DFT results

Calculations on Ag4Se3S (space group Pm) with r2SCAN yield a volume of 21 Å³/atom.

Calculations on Na2InScS4 (space group P-3m1) with r2SCAN0 yield a volume of 21 Å³/atom.

With r2SCAN+SOC, we obtain for orthorhombic MoC (space group Cmcm) (under an applied pressure of 4 GPa) a volume of 11 Å³/atom.

With WC, we obtain for 3R-LaCuO2 (uniaxial strain ∥ [11-20]: +1%) a volume of 18 Å³/atom. When unstrained LaCuO2 (R-3m) is measured, the volume is 18.10 Å³/atom (diffraction).

With SCAN, we obtain for tetragonal NbRuZn2 (space group P4/mmm) a volume of 15 Å³/atom.

Calculations on trigonal MgCdZnO3 (space group P3m1) (under an applied pressure of 5 GPa) with r2SCAN yield a volume of 13 Å³/atom.

Calculations on orthorhombic VWIrAu (space group Pmmm) with HSE12 yield a volume of 15 Å³/atom.

Calculations on CaMnCr4Se8 (space group F-43m) (+1% uniaxial strain along [111]) with r2SCAN yield a volume of 23 Å³/atom.